orthorhombic CdSe (cadmium selenide) (Cmc2_1) was studied in SevenNet-0+D3(BJ) (machine-learned potential), where its volume equals 29 Å^3/atom. Experiment gives CdSe (P63mc) a volume of 28.05 Å³/atom (diffraction).
trigonal TiSi2S6 (P-31m) was studied in LDA, where its volume equals 17 Å^3/atom.